Computed values

crystal  symmetry  method  shear modulus of elasticity [GPa]  Young's modulus (Y) [GPa]  experimental value
Heusler LiPd2Ge  Fm-3m  r2SCAN  35  96  -
BaNi3Si2  P63/mmc  r2SCAN  38  102  -
SrVO$_3$  P4/mbm, tetragonal  r2SCAN+U  109  272  SrVO3 (Pm-3m): shear modulus = 90 GPa, Young's modulus = 224 GPa
BaGe$_3$O$_4$  P-62c, hexagonal  r2SCAN  24  61  -
La$_2$GaSb$_4$  P-4m2, tetragonal  r2SCAN+rVV10  30  77  -
nickel stannate (NiSnO$_3$)  R-3, rhombohedral  r2SCAN+U  83  216  -
La$_9$Al$_3$N$_2$  P4/mmm, tetragonal  r2SCAN  36  88  -
CaIrGa$_3$  Pm-3m, cubic  r2SCAN  61  153  -
MgAuZn$_2$  I4/mmm, tetragonal  PBEsol  40  105  -
YbB12  Fm-3m  r2SCAN  205  467  -
CuMgVO$_4$  Cmcm, orthorhombic  r2SCAN  54  142  -
Zr$_{36}$InGe$_{17}$N$_{18}$  P-6m2, hexagonal  r2SCAN  83  212  -